According to DFT (PBE), L21 TiCo2Sn (remark: doubtful) has a density of states within about 0.2 eV of the Fermi level of 0.309 states/eV per atom and a spin polarisation near the Fermi level of 70.41 %.
According to PET-OMat-S (machine-learned potential), K4CuP2 in R-3m has a shear modulus (Hill average) of 8.40 GPa, a Young's modulus (Hill average) of 21.66 GPa, an elastic constant C11 of 29.77 GPa, an elastic constant C12 of 11.54 GPa, an elastic constant C13 of 8.31 GPa and an elastic constant C33 of 38.66 GPa.
At the PET-OMat-S (machine-learned potential) level, wurtzite MgO in P63mc (+1% biaxial strain in the (11-20) plane) shows a volume of 12 Å³/atom. In experiments on unstrained MgO (Fm-3m), the volume is 9.28 Å³/atom (77 K, diffraction).
According to DFT (PBEsol), LuO2 in P4/nmm has a volume of 11 Å³/atom.